- Cd4Zn2Al (I4/mmm, tetragonal): DFT-PBEsol (remark: without LO-TO splitting) highest-frequency Γ mode without LO–TO splitting 248 cm^-1
- CuAl3P2Se2 (P-4m2, tetragonal), biaxially strained by -1% in the (001) plane: DFT-HSE06 theoretical VBM–CBM gap 1.9 eV
- PtSi4C4Sn (P3m1, trigonal), biaxially strained by +0.5% in the (11-20) plane: PET-OMat-S (machine-learned potential) strain-induced change in total energy 0.703 meV atom⁻¹, average in-plane normal stress (+ tensile, − compressive) 1.787 GPa
- alpha-cristobalite GeO2 (P41212), -1.5% biaxial strain in the (100) plane: rev-vdW-DF2 average volume per atom 14 Å³/atom [experiment: unstrained GeO2 (P42/mnm): volume = 9.26 Å³/atom (diffraction)]
- magnesium metastannate (P21/m, monoclinic), -2.4% strain applied along the [010] axis: optB88-vdW strain-induced change in total energy 4.990 meV atom⁻¹, uniaxial stress (tension positive) -4.866 GPa
- CsNaZn2P2 (P-3m1, trigonal): DFT-HSE06 theoretical VBM–CBM gap 1.3 eV
- Nb3Pd (Pm-3n, cubic): AM05 near-Fermi-level density of states (DOS, window half-width ≈ 0.2 eV) 1.270 states/eV per atom
- CZTSe (I-42m, tetragonal): DFT (LDA) average volume per atom 22 Å³/atom [experiment: volume = 22.93 Å³/atom (diffraction)]
- CdZn2S2Te (Imm2, orthorhombic): PET-MAD-S 1.6 (machine-learned potential) average volume per atom 24 Å³/atom
- ScZn3 (Fm-3m, cubic): WC theoretical VBM–CBM gap 0.0 eV
- wurtzite CdTe (P63mc), +1.5% biaxial strain in the (11-20) plane, other dimensions held: DFT-PBEsol theoretical lowest direct bandgap 0.526 eV [experiment: CdTe (P63mc): band gap = 1.47 eV (film, UV-Vis absorption)]
- BaSrHf3Se8 (Cm, monoclinic): DD-r2SCANH theoretical lowest direct bandgap 2.512 eV
- chalcopyrite silver aluminum telluride, -1.6% strain applied along the [110] axis: DFT-r2SCAN static k value 9
- MnFeZn4 (P4/mmm), +1.6% uniaxial strain along [100]: DFT-PBEsol (remark: without LO-TO splitting) highest-frequency Γ mode without LO–TO splitting 251 cm^-1
- Hf2Nb2CN2 (Imm2): DFT-HSE06 (remark: without LO-TO splitting) highest-frequency Γ mode without LO–TO splitting 645 cm^-1
- GaAl3N2P2 (Pm, monoclinic), +3% strain applied along the [001] axis: DFT-r2SCAN average volume per atom 15 Å³/atom